Simulation summary

HLE16 gives Ba2BiTaO6 (C2/m, #12) (remark: doubtful) an electron effective mass of 0.62 m₀.
DFT (PBEsol) gives DyCo3B2 (P6/mmm, #191) an electron spin polarization in an energy window around E_F of -68.27 % and a max. atomic spin moment m_s of 4.862 μB.
r2SCAN+rVV10 gives FeBr3 (R-3, #148) (0.5 GPa) a relative change in volume ΔV/V_0 of -2.612 %.
rev-vdW-DF2 gives TiAsS4 (P2/m, #10) a volume per atom of 20 Å3/atom.
DFT-LDA gives C10H14FeN4O12 (P-1, #2) (8 GPa) a magnetic moment per atom of 0.1 Bohr magnetons per atom.
r2SCAN meta-GGA predicts that SrBi2O6 (P-31m, #162) has an electron effective mass of 0.41 m₀.
HSE06 hybrid DFT predicts that Ba2MgBi2 (Cmc21, #36) (-1.6% [010] uniaxial strain) has a computed band-gap energy of 0.9 eV.
DFT-LDA gives VPdAu (Pmmm, #47) (-1% [001] uniaxial strain) a D(E) averaged from about 0.2 eV below to about 0.2 eV above E_F of 0.791 states/eV per atom.
DFT-LDA predicts that Ca4SnGeS6 (C2/m) (remark: doubtful) has an electron effective mass of 0.17 m₀.
In experiments on HfGeO4 (I41/a), the volume is 10.34 Å³/atom (diffraction). DFT (PBEsol) predicts that HfGeO4 (Cmmm) has a volume per atom of 11 Å3/atom.
mBEEF gives VFe3 (I4/mmm, #139) (remark: doubtful) a magnetic moment per atom of 1.5 Bohr magnetons per atom.
LAK gives Ru2NiAl4 (R-3m, #166) a heat of formation of -0.6 eV/atom.
DFT (PBEsol) gives BaSrSbI (R3m, #160) an electron effective mass of 0.37 m₀.
DFT (PBEsol) gives NbCoNiAl (F-43m) (-1% biaxial strain in the (001) plane) a volume per atom of 13 Å3/atom.
Measurements on Hf3S5Se (alloy, P-3m1) find a band gap of 1.73 eV (300 K, optical absorption edge). PBEsol0 gives Hf3S5Se (Cm, #8) a computed smallest direct gap of 2.513 eV.
rVV10 predicts that C12H12N2Te2 (P-1) has an electron effective mass of 0.98 m₀.
HSE06 hybrid DFT gives Sr2Ca2PBiO (I4mm, #107) a computed band-gap energy of 1.5 eV.
MACE-MPA-0 (machine-learned potential) predicts that Hg2Cd2S3Se (P4/mmm) has a lowest q = 0 optical phonon frequency ν_opt (minus sign if imaginary) of 31.30 cm-1.
DFT (PBEsol) gives Fe4CoAl5 (P4/mmm) a magnetic moment per atom of 0.3 Bohr magnetons per atom.
Experimentally, FeAu (P4/mmm) has an ordered moment of 2.5 μB (film, for Fe). DFT-LDA gives FeAu (P4/mmm, #123) a D(E) averaged from about 0.2 eV below to about 0.2 eV above E_F of 1.012 states/eV per atom, an electron spin polarization in an energy window around E_F of -74.11 % and a max. atomic spin moment m_s of 2.901 μB.
DFT (PBEsol) predicts that PdAg2Cu3Sn6 (P3m1) has an optical reflectivity at a wavelength of 589 nm of 79.39 %, a 589 nm refractive index of 1.844, a k (589 nm) of 5.263, a 193 nm refractive index of 0.792 and a k (193 nm) of 1.939.
PBEsol+DMFT predicts that NbSn2PtTe8 (P3m1) has a largest long-lived d-shell local moment in the paramagnetic state of 0.431 μB, a highest instantaneous on-site magnetic moment of the d electrons of 1.845 μB and a mass enhancement m*/m of 1.128.
DD-RSH-CAM predicts that C3H4I2O2 (P21/c) (at 1.5 GPa) has a computed band-gap energy of 5.1 eV.
HSE06 hybrid DFT predicts that MgCd3Zn2S6 (P3m1, #156) (at the lattice parameters of MgCd3Zn2Se6) has a computed smallest direct gap of 2.124 eV and a hole effective mass m_h* harmonically averaged over directions of 0.572 m₀.